First-principles data

According to DFT-PBEsol, Rh2ZnAl (space group Fm-3m) (+2% uniaxial strain along [001], other dimensions held) (remark: without LO-TO splitting) has a top zone-centre optical mode of 295 cm^-1.

At the DFT-PBEsol level, trigonal ordered BeHg0.5Zn0.5S2 (space group P3m1) (remark: without LO-TO splitting) shows a top zone-centre optical mode of 609 cm^-1.

According to DFT-PBEsol, hexagonal Hf4AlAsN2 (space group P-6m2) (remark: without LO-TO splitting) has a top zone-centre optical mode of 516 cm^-1.

According to EAM (force field), trigonal NiCu3Ag2 (space group P-3m1) (under uniaxial strain of -1% in the [0001] direction) (remark: without LO-TO splitting) has a top zone-centre optical mode of 265 cm^-1.

According to DFT-r2SCAN, tetragonal ordered MgSn0.5Si0.5N2 (space group I-42m) (remark: without LO-TO splitting) has a top zone-centre optical mode of 780 cm^-1.

According to PET-OMat-S (machine-learned potential), orthorhombic Ti3Ru (space group Immm) (remark: without LO-TO splitting) has a top zone-centre optical mode of 276 cm^-1.

At the DFT-PBEsol level, trigonal MgCdZnO3 (space group P3m1) (remark: without LO-TO splitting) shows a top zone-centre optical mode of 589 cm^-1.

At the BEEF-vdW level, tetragonal Co3Ga2Al (space group P4/mmm) (remark: without LO-TO splitting) shows a top zone-centre optical mode of 354 cm^-1.

At the DFT-PBEsol level, tetragonal Nb4N5 (space group I4/m) (under uniaxial strain of +1.5% in the [100] direction) (remark: without LO-TO splitting) shows a top zone-centre optical mode of 670 cm^-1.

According to PET-MAD-S 1.6 (machine-learned potential), Ti2NbAl3 (space group Cmmm) (remark: without LO-TO splitting) has a top zone-centre optical mode of 319 cm^-1.

At the PET-MAD-S 1.6 (machine-learned potential) level, hexagonal CaAuAs (space group P-6m2) (under uniaxial strain of +4.5% in the [1-100] direction) (remark: without LO-TO splitting) shows a top zone-centre optical mode of 158 cm^-1.

According to DFT-PBEsol, β-Al2TiO5 (space group Cmcm) (-2.4% uniaxial strain along [010]) (remark: without LO-TO splitting) has a top zone-centre optical mode of 896 cm^-1.

According to r2SCAN+SOC, orthorhombic ordered Ba0.5Sr0.25Ca0.25 (space group Cmm2) (remark: without LO-TO splitting) has a top zone-centre optical mode of 118 cm^-1.

Experiment gives CuInSnS4 (alloy, Fd-3m) a highest zone-centre phonon of 353 cm⁻¹ (Raman). According to DFT-PBEsol, tetragonal CuInSnS4 (space group I-4) (remark: without LO-TO splitting) has a top zone-centre optical mode of 331 cm^-1.

At the DFT-r2SCAN level, tetragonal AgZn2AlS4 (space group I-42m) (remark: without LO-TO splitting) shows a top zone-centre optical mode of 447 cm^-1.

According to rVV10, CdAt2 (space group R-3m) (at 0.5 GPa) (remark: without LO-TO splitting) has a top zone-centre optical mode of 116 cm^-1.

At the DFT-r2SCAN level, rhombohedral KNa2YCl6 (space group R3) (remark: without LO-TO splitting) shows a top zone-centre optical mode of 264 cm^-1.

At the vdW-DF3-opt1 level, trigonal ordered HfPtSe3.5Te0.5 (space group P3m1) (at 8 GPa) (remark: without LO-TO splitting) shows a top zone-centre optical mode of 244 cm^-1.

At the SevenNet-0 (machine-learned potential) level, Ba2Pt2Zn (space group R-3m) (on the lattice of Ba2Rh2Zn) (remark: doubtful: it relaxed to a cell whose proportions differ from the given one's by over 8%; without LO-TO splitting) shows a top zone-centre optical mode of 192 cm^-1.

At the HISS level, monoclinic BeZn3S2Se2 (space group Pm) (remark: without LO-TO splitting) shows a top zone-centre optical mode of 497 cm^-1.

According to DFT (LDA), SrTe (space group P63/mmc) (at 6 GPa) (remark: without LO-TO splitting) has a top zone-centre optical mode of 190 cm^-1.

At the DFT-HSE06 level, tetragonal IrNiCu4 (space group P4/mmm) (remark: without LO-TO splitting) shows a top zone-centre optical mode of 259 cm^-1.

At the DFT-PBEsol level, Sc4Bi2AsTe (space group Cmmm) (remark: without LO-TO splitting) shows a top zone-centre optical mode of 252 cm^-1.

According to MACE-MPA-0+D3(BJ) (machine-learned potential), rhombohedral magnesium thioaluminate (MgAl2S4) (space group R-3m) (remark: without LO-TO splitting) has a top zone-centre optical mode of 565 cm^-1.